Calculated properties

SevenNet-0+D3(BJ) (machine-learned potential) predicts that C₂As₄O₄Se₃ in C2/c (remark: without LO-TO splitting) has a highest optical phonon frequency at Γ of 1384 cm⁻¹.
In experiments on unstrained UAsTe (I4/mmm), the ordered moment is 1.59 μB (for U, at liquid helium temperature, by neutron diffraction). LDA predicts that UAsTe in P4/nmm (+1.5% biaxial strain in the (001) plane) has a near-Fermi-level density of states (DOS, window half-width ≈ 0.2 eV) of 2.894 states/eV per atom, a spin polarisation of the electronic states near the Fermi level of 86.48 % and a maximum local spin moment of 1.961 Bohr magnetons.